Simulation summary

Compound; Symmetry; System; Theory; Result; expt.
La4Bi3Se; P2/c; -; r2SCAN meta-GGA; "minimum ħω_p over polarizations 2.85 eV; E_p,mid/E_p,max of the three principal plasma energies 0.95; solar absorptance of a flat surface 63 %; visible light transmission (VLT) at 10 nm film thickness 40 %; plasmonic quality factor −ε_1/ε_2 at 633 nm 0.00; reflectance R at λ = 633 nm 36 %"; -
(210) Ga3Mn2 surface; P4/m; -; r2SCAN meta-GGA; E_surf 1.1 J m-2; -
(131) Ta2Zr4C5 surface; C2/m; -; r2SCAN meta-GGA; vacuum work function 3.4 eV; -
(100) V2GdO4 surface; Pnma; -; r2SCAN meta-GGA; E_surf 1.6 J m-2; -
Cd3BeSe4; I-42m; -; r2SCAN+rVV10; magnetization M 0.0 μ_B/atom; -
Ca5Zr3F22; P21212; -; Meep, on r2SCAN with the gap of HSE06; flat-lens zone efficiency at λ = 365 nm 19.4 %; -
Sr-åkermanite (MgSr2Si2O7); -; -; r2SCAN+rVV10; formation energy per atom -3.3 eV per atom; formation enthalpy = -921.74 kcal/mol (298 K)
Ag4SiO4; P42/n; -; perturbation theory (r2SCAN); high-frequency dielectric constant used as input to AMSET 5.3; -
In2AsS; P4/mmm; -; r2SCAN meta-GGA; "theoretical density 6.25 g/cm³; energy relative to competing phases 109 meV per atom; cohesive energy 3.09 eV per atom; DOS(E_F) 0.23 per eV per atom"; -
Mo5Nb7; P4/mmm; -; r2SCAN meta-GGA; magnetization M 0.0 μ_B/atom; -
Pt5Ge; C2/m; (010) surface; r2SCAN meta-GGA; vacuum work function 5.5 eV; -
(110) SnSe surface; I4mm; -; r2SCAN+rVV10; E_vac − E_VBM 4.2 eV; SnSe (orthorhombic (GeS-type, Pnma)): ionisation energy = 4.92 eV ((100) face, XPS secondary cut-off)
zinc-blende BiIn; -; -; r2SCAN+rVV10; "shear modulus 16 GPa; elastic modulus (E) 43 GPa"; -
Li5YS4; Immm; -; r2SCAN+rVV10; "shear modulus 28 GPa; elastic modulus (E) 69 GPa"; -
SrY2O2; I4/mmm; (105) surface; GGA-PBEsol; vacuum work function 2.9 eV; -
(510) Cu7Ge3 surface; C2/m; -; r2SCAN meta-GGA; vacuum work function 4.7 eV; -
NiGeS; Pca21; -; r2SCAN meta-GGA; theoretical VBM–CBM gap 0.2 eV; -
Pr2PbSe4; I-42d; -; HSE06 hybrid DFT; V/N 27 Å^3/atom; -
Th2AsN2; P-3m1; -; phonons alone in r2SCAN, at 300 K; mean free path of conduction electrons at 300 K with the r2SCAN meta-GGA 2.0 nm; -
(10-11) SnZr2N surface; P63/mmc; -; r2SCAN meta-GGA; E_surf 1.4 J m-2; -
Ba3Sr5MnTi7O24; Cm; -; Boltzmann equation in r2SCAN+U; average phonon linewidth-to-frequency ratio at 300 K from the Boltzmann transport equation with r2SCAN+U 4.03 %; -
permingeatite (Cu3SbSe4); -; -; r2SCAN+rVV10; magnetization M 0.0 μ_B/atom; -
(10-10) Sn3Sr9N2 surface; P-3m1; -; r2SCAN meta-GGA; E_surf 0.6 J m-2; -
ordered Ga0.75Al0.25P; P-43m; -; r2SCAN+rVV10; "shear modulus 56 GPa; elastic modulus (E) 139 GPa"; -